- TiMoSi4 in P2/c, (001) surface, 5.9 Å film: r²SCAN workfunction 4.8 eV
- RuNi in R-3m, rhombohedral: PBE lattice parameter a 2.620 Å, unit cell dimension c 12.62 Å, ρ 10.62 g/cm^3, avg. NN distance rNN 2.590 Å, shortest interatomic distance d_min 2.590 Å
- Sr2MgB2O6 in C2/m, monoclinic: HSE06@PBE theoretical band gap 6.4 eV; vs experiment: optical gap 7.21 eV (single crystal, UV cut-off edge in transmission)
- w-boron nitride, (11-20) facet, 5.1 Å thick layer: PBE ionization energy 6.6 eV
- SnPtS2Se2 in P3m1, trigonal, neutral O at an interstitial site, 24-atom cell, chemical potentials of the pure elements: LDA (remark: doubtful: it includes the strain energy of another functional's geometry) E_f -1.4 eV
- beta-copper(I) tetraiodomercurate(II), (101) facet, 5.4 Å thick layer: MACE-MPA-0 (machine-learned potential) surface energy σ 0.1 J/m2
- HfZr2S2Se2Te2 in C2, monoclinic, Ti incorporated on the Zr sublattice (site 1 of 2), substituted fraction x = 1/6: r2SCAN+D3(BJ) DOS within ~0.4 eV of EF 0.116 states/eV per atom
- GaScO3 in C2/m, monoclinic: PBE shortest interatomic distance d_min 1.858 Å
- NbSiC2 in P6_3mc, hexagonal, (10-10) facet, 5.5 Å thick layer: PET-MAD-S 1.6 (machine-learned potential) surface energy σ 1.8 J/m2
- zirconia, (100)-oriented film, around 9 angstroms thick, outermost zirconium swapped out for titanium: WC ionization energy 6.0 eV
- In2GaAlAs4 in Cm, (010) surface, 8.3 Å film: PBEsol ionization energy 5.1 eV
- ordered MoS0.5Se1.5 in P3m1, trigonal: LDA theoretical largest spacing between adjacent energy levels near the Fermi level 0.602 eV, theoretical energy of the lowest unoccupied state relative to the highest occupied state 0.602 eV
- hexagonal lanthanum oxysulfide in P-3m1, trigonal, (11-20) facet, 4.1 Å thick layer: optB86b-vdW (remark: doubtful: it includes the strain energy of another functional's geometry) surface energy σ 1.0 J/m2
- Pt2InAs in Pmn2_1, orthorhombic: LDA Debye temperature derived from elastic moduli 226.5 K
- potassium, (001)-oriented film, around 8 angstroms thick, outermost potassium swapped out for lithium: rSCAN workfunction 2.8 eV
- zinc oxide in F-43m, cubic, (110) facet, 8.2 Å thick layer: PBE0@PBE theoretical band gap 3.5 eV; vs experiment: bulk ZnO (zinc blende, F-43m): band gap 3.27 eV